Calculated properties

With PBEsol on HSE06 bands + spin-orbit coupling, we obtain for AlHSiSr (space group No. 156) (-2.25% biaxial strain in the (0001) plane) an isotropic average of the electron mobility at room temperature of 142.6 cm2/V·s, an electron mobility at room temperature averaged over directions in the strained plane of 194.7 cm2/V·s, a directionally averaged hole mobility at room temperature of 181.3 cm2/V·s, an average hole drift mobility in the plane of strain at room temperature of 198.6 cm2/V·s and an out-of-plane hole mobility at room temperature (normal to the strain plane) of 146.9 cm2/V·s.

With PBEsol on HSE06 bands + spin-orbit coupling, we obtain for zinc-blende SeZn (+1% biaxial strain in the (001) plane) an isotropic average of the electron mobility at room temperature of 778.5 cm2/V·s, an electron mobility at room temperature averaged over directions in the strained plane of 778.1 cm2/V·s, a μ_n (300 K, normal to strain plane) of 779.2 cm2/V·s, a directionally averaged hole mobility at room temperature of 82.76 cm2/V·s, an average hole drift mobility in the plane of strain at room temperature of 73.98 cm2/V·s and an out-of-plane hole mobility at room temperature (normal to the strain plane) of 100.3 cm2/V·s. Experimentally, unstrained SeZn (F-43m) has an electron mobility of 600 cm²/(V s) (295 K). Experimentally, unstrained SeZn (zincblende, F-43m) has a hole mobility of 28 cm²/(V s) (300 K, intrinsic).

With PBEsol on HSE06 bands + spin-orbit coupling, we obtain for antifluorite Mg2Si (+1.5% uniaxial strain along [001]) an isotropic average of the electron mobility at room temperature of 501.6 cm2/V·s, an electron mobility μ_e in the loading direction at room temperature of 594.4 cm2/V·s, an electron mobility μ_e at room temperature averaged over directions normal to the stress axis of 455.2 cm2/V·s, a directionally averaged hole mobility at room temperature of 185.4 cm2/V·s, a longitudinal hole mobility μ_h (along the stress, T = 300 K) of 166.1 cm2/V·s and a mean hole mobility transverse to the applied stress at room temperature of 195.1 cm2/V·s. Measurements on unstrained Mg2Si (Fm-3m) find an electron mobility of 400 cm²/(V s) (298 K) and a hole mobility of 65 cm²/(V s) (300 K, Hall mobility).

With PBEsol on HSE06 bands + spin-orbit coupling, we obtain for BN (space group No. 216) (-1% biaxial strain in the (001) plane) an isotropic average of the electron mobility at room temperature of 1324 cm2/V·s, an electron mobility at room temperature averaged over directions in the strained plane of 1139 cm2/V·s, a μ_n (300 K, normal to strain plane) of 1694 cm2/V·s, a directionally averaged hole mobility at room temperature of 503.8 cm2/V·s, an average hole drift mobility in the plane of strain at room temperature of 478.0 cm2/V·s and an out-of-plane hole mobility at room temperature (normal to the strain plane) of 555.4 cm2/V·s. When BN (cubic, F-43m) is measured, the hole mobility is 500 cm²/(V s) (5e+18 carriers per cm³, Hall mobility, p-type). When unstrained BN (cubic, F-43m) is measured, the electron mobility is 200 cm²/(V s) (300 K).

With PBEsol on HSE06 bands + spin-orbit coupling, we obtain for rock-salt MgO (+3% shear strain between [001] and [110]) an isotropic average of the electron mobility at room temperature of 297.9 cm2/V·s. As measured, unstrained MgO (rocksalt, Fm-3m) has an electron mobility of 10 cm²/(V s) (300 K, Hall mobility).

Calculations on 2H-SnS2 (space group P-3m1) with PBEsol on HSE06 bands + spin-orbit coupling yield an isotropic average of the electron mobility at room temperature of 76.19 cm2/V·s, an electron mobility in the ab plane at room temperature of 81.08 cm2/V·s, a c-axis component of the electron mobility tensor at room temperature of 66.42 cm2/V·s, a directionally averaged hole mobility at room temperature of 15.78 cm2/V·s, a hole mobility perpendicular to the c axis at room temperature of 5.763 cm2/V·s and a μ_h,c (300 K) of 35.83 cm2/V·s. When SnS2 (P-3m1) is measured, the electron mobility is 50 cm²/(V s) (single crystal) and the electron mobility is 51.5 cm²/(V s) (295 K, Hall mobility, highest value in a review's table).

Calculations on AlBN2 (space group No. 160) (-0.8% biaxial strain in the (0001) plane) with PBEsol on HSE06 bands + spin-orbit coupling yield an isotropic average of the electron mobility at room temperature of 292.6 cm2/V·s, an electron mobility at room temperature averaged over directions in the strained plane of 237.0 cm2/V·s, a μ_n (300 K, normal to strain plane) of 403.8 cm2/V·s, a directionally averaged hole mobility at room temperature of 40.44 cm2/V·s, an average hole drift mobility in the plane of strain at room temperature of 55.18 cm2/V·s and an out-of-plane hole mobility at room temperature (normal to the strain plane) of 10.95 cm2/V·s.

Calculations on zinc-blende InP (space group No. 216) with PBEsol on HSE06 bands + spin-orbit coupling yield an isotropic average of the electron mobility at room temperature of 3702 cm2/V·s, an electron mobility at room temperature averaged over directions in the strained plane of 3702 cm2/V·s, a μ_n (300 K, normal to strain plane) of 3702 cm2/V·s, a directionally averaged hole mobility at room temperature of 167.8 cm2/V·s, an average hole drift mobility in the plane of strain at room temperature of 167.8 cm2/V·s and an out-of-plane hole mobility at room temperature (normal to the strain plane) of 167.8 cm2/V·s. In the lab, it shows an electron mobility of 4600 cm²/(V s) (295 K) and a hole mobility of 0.015 m²/(V s), or 150 cm²/(V s) (zincblende, 298 K).

Calculations on rutile SnO2 (space group P42/mnm) (at 8 GPa) with PBEsol on HSE06 bands + spin-orbit coupling yield an isotropic average of the electron mobility at room temperature of 287.0 cm2/V·s, an electron mobility in the ab plane at room temperature of 242.5 cm2/V·s and a c-axis component of the electron mobility tensor at room temperature of 376.0 cm2/V·s. Measurements on SnO2 (P42/mnm) at ambient pressure find an electron mobility of 260 cm²/(V s) and an electron mobility of 250 cm²/(V s) (bulk, approximate value). Measurements on SnO2 (rutile, P42/mnm) find an electron mobility of 240 cm²/(V s) (highest reported, undoped).

With PBEsol on HSE06 bands + spin-orbit coupling, we obtain for STeZn2 (space group No. 115) (-1.5% biaxial strain in the (001) plane) an isotropic average of the electron mobility at room temperature of 531.2 cm2/V·s, an electron mobility at room temperature averaged over directions in the strained plane of 508.2 cm2/V·s, a μ_n (300 K, normal to strain plane) of 577.2 cm2/V·s, a directionally averaged hole mobility at room temperature of 206.7 cm2/V·s, an average hole drift mobility in the plane of strain at room temperature of 250.2 cm2/V·s and an out-of-plane hole mobility at room temperature (normal to the strain plane) of 119.5 cm2/V·s.

Calculations on CSi (space group No. 156) (+0.75% biaxial strain in the (0001) plane) with PBEsol on HSE06 bands + spin-orbit coupling yield an isotropic average of the electron mobility at room temperature of 719.9 cm2/V·s, an electron mobility at room temperature averaged over directions in the strained plane of 594.8 cm2/V·s, a μ_n (300 K, normal to strain plane) of 970.1 cm2/V·s, a directionally averaged hole mobility at room temperature of 115.9 cm2/V·s, an average hole drift mobility in the plane of strain at room temperature of 172.2 cm2/V·s and an out-of-plane hole mobility at room temperature (normal to the strain plane) of 3.196 cm2/V·s. Experimentally, unstrained CSi (4H, P63mc) has an electron mobility of 980 cm²/(V s) (298 K) and a hole mobility of 115 cm²/(V s).

Calculations on zinc-blende CdTe (space group F-43m) with PBEsol on HSE06 bands + spin-orbit coupling yield an isotropic average of the electron mobility at room temperature of 1287 cm2/V·s, an electron mobility at room temperature averaged over directions in the strained plane of 1287 cm2/V·s, a μ_n (300 K, normal to strain plane) of 1287 cm2/V·s, a directionally averaged hole mobility at room temperature of 101.7 cm2/V·s, an average hole drift mobility in the plane of strain at room temperature of 101.7 cm2/V·s and an out-of-plane hole mobility at room temperature (normal to the strain plane) of 101.7 cm2/V·s. In experiments on it, the electron mobility is 1050 cm²/(V s) (300 K, low field) and the hole mobility is 104 cm²/(V s) (zincblende).

With PBEsol on HSE06 bands + spin-orbit coupling, we obtain for N2SiZn (space group No. 166) (+2% biaxial strain in the (11-20) plane) (remark: doubtful) an isotropic average of the electron mobility at room temperature of 113.8 cm2/V·s, an electron mobility at room temperature averaged over directions in the strained plane of 113.8 cm2/V·s and a μ_n (300 K, normal to strain plane) of 113.8 cm2/V·s.

Calculations on B3 AlAs (+3% uniaxial strain along [110]) with PBEsol on HSE06 bands + spin-orbit coupling yield an isotropic average of the electron mobility at room temperature of 445.9 cm2/V·s, an electron mobility μ_e in the loading direction at room temperature of 761.4 cm2/V·s, an electron mobility μ_e at room temperature averaged over directions normal to the stress axis of 288.1 cm2/V·s, a directionally averaged hole mobility at room temperature of 319.1 cm2/V·s, a longitudinal hole mobility μ_h (along the stress, T = 300 K) of 160.6 cm2/V·s and a mean hole mobility transverse to the applied stress at room temperature of 398.3 cm2/V·s. When unstrained AlAs (F-43m) is measured, the hole mobility is 105 cm²/(V s) (300 K, Hall mobility, relatively pure samples). When unstrained AlAs (zincblende, F-43m) is measured, the electron mobility is 294 cm²/(V s) (300 K, drift mobility).

Calculations on CaGaHSi (space group No. 156) (+1.5% biaxial strain in the (0001) plane) with PBEsol on HSE06 bands + spin-orbit coupling yield an isotropic average of the electron mobility at room temperature of 245.3 cm2/V·s, an electron mobility at room temperature averaged over directions in the strained plane of 309.5 cm2/V·s, a μ_n (300 K, normal to strain plane) of 116.8 cm2/V·s, a directionally averaged hole mobility at room temperature of 445.6 cm2/V·s, an average hole drift mobility in the plane of strain at room temperature of 493.9 cm2/V·s and an out-of-plane hole mobility at room temperature (normal to the strain plane) of 349.1 cm2/V·s.

Calculations on T2-MgAl2C2 (space group P-3m1) (+0.8% biaxial strain in the (11-20) plane) with PBEsol on HSE06 bands + spin-orbit coupling yield an isotropic average of the electron mobility at room temperature of 207.8 cm2/V·s, an electron mobility at room temperature averaged over directions in the strained plane of 212.7 cm2/V·s, a μ_n (300 K, normal to strain plane) of 198.2 cm2/V·s, a directionally averaged hole mobility at room temperature of 52.95 cm2/V·s, an average hole drift mobility in the plane of strain at room temperature of 68.55 cm2/V·s and an out-of-plane hole mobility at room temperature (normal to the strain plane) of 21.77 cm2/V·s.

Calculations on InScN2 (space group R3m) with PBEsol on HSE06 bands + spin-orbit coupling yield an isotropic average of the electron mobility at room temperature of 761.9 cm2/V·s, an electron mobility in the ab plane at room temperature of 825.2 cm2/V·s, a c-axis component of the electron mobility tensor at room temperature of 635.3 cm2/V·s, a directionally averaged hole mobility at room temperature of 25.78 cm2/V·s, a hole mobility perpendicular to the c axis at room temperature of 36.20 cm2/V·s and a μ_h,c (300 K) of 4.949 cm2/V·s.

With PBEsol on HSE06 bands + spin-orbit coupling, we obtain for BGaNP (space group No. 156) (+3% biaxial strain in the (0001) plane) an isotropic average of the electron mobility at room temperature of 838.6 cm2/V·s, an electron mobility at room temperature averaged over directions in the strained plane of 752.0 cm2/V·s, a μ_n (300 K, normal to strain plane) of 1012 cm2/V·s, a directionally averaged hole mobility at room temperature of 165.8 cm2/V·s, an average hole drift mobility in the plane of strain at room temperature of 212.5 cm2/V·s and an out-of-plane hole mobility at room temperature (normal to the strain plane) of 72.37 cm2/V·s.

Calculations on zinc oxide (ZnO) (space group No. 216) (+2% biaxial strain in the (111) plane) with PBEsol on HSE06 bands + spin-orbit coupling yield an isotropic average of the electron mobility at room temperature of 339.1 cm2/V·s, an electron mobility at room temperature averaged over directions in the strained plane of 354.2 cm2/V·s and a μ_n (300 K, normal to strain plane) of 308.9 cm2/V·s. Measurements on ZnO (wurtzite, P63mc) find an electron mobility of 205 cm²/(V s) (single crystal, 298 K, Hall mobility, n-type, grown by chemical vapour transport).

With PBEsol on HSE06 bands + spin-orbit coupling, we obtain for magnesium zinc oxide (MgZnO2) (space group No. 115) (-1.6% biaxial strain in the (100) plane) an isotropic average of the electron mobility at room temperature of 178.8 cm2/V·s, an electron mobility at room temperature averaged over directions in the strained plane of 172.4 cm2/V·s and a μ_n (300 K, normal to strain plane) of 191.6 cm2/V·s.

Calculations on gallium aluminum nitride (GaAlN2) (space group No. 123) (+2.4% biaxial strain in the (001) plane) with PBEsol on HSE06 bands + spin-orbit coupling yield an isotropic average of the electron mobility at room temperature of 649.4 cm2/V·s, an electron mobility at room temperature averaged over directions in the strained plane of 609.3 cm2/V·s, a μ_n (300 K, normal to strain plane) of 729.6 cm2/V·s, a directionally averaged hole mobility at room temperature of 92.13 cm2/V·s, an average hole drift mobility in the plane of strain at room temperature of 59.55 cm2/V·s and an out-of-plane hole mobility at room temperature (normal to the strain plane) of 157.3 cm2/V·s. Experimentally, Al0.5Ga0.5N (alloy, P63mc) has an electron mobility of 74 cm²/(V s) (film, 4.4e+18 carriers per cm³, n-type, Si-In co-doped). Experimentally, Al0.5Ga0.5N (alloy, wurtzite, P63mc) has a hole mobility of 2.7 cm²/(V s) (film, 2.2e+17 carriers per cm³, p-type, Mg-doped, on AlN/sapphire template).

With PBEsol on HSE06 bands + spin-orbit coupling, we obtain for C2HfSi (space group No. 156) (-0.8% uniaxial strain along [1-100]) (remark: doubtful) an isotropic average of the electron mobility at room temperature of 567.8 cm2/V·s, an electron mobility μ_e in the loading direction at room temperature of 795.3 cm2/V·s and an electron mobility μ_e at room temperature averaged over directions normal to the stress axis of 454.1 cm2/V·s.